BePO2F3 (Ima2, orthorhombic) by the Bethe-Salpeter equation (on r2SCAN's bands) → Bethe-Salpeter binding energy Eb of the first singlet exciton 2.379 eV, splitting between the lowest singlet and the lowest bright exciton 0.000 meV, total oscillator strength of the lowest bright exciton 0.15 per nm³, oscillator strength of the first bright exciton along its strongest polarization direction 0.5 per nm³, exciton singlet–triplet splitting 434.2 meV
TiSm3Sb5 (P63/mcm, hexagonal) by r2SCAN+rVV10 → volume 25.8 Å³/atom; vs experiment: volume 25.49 Å³/atom (295 K, diffraction)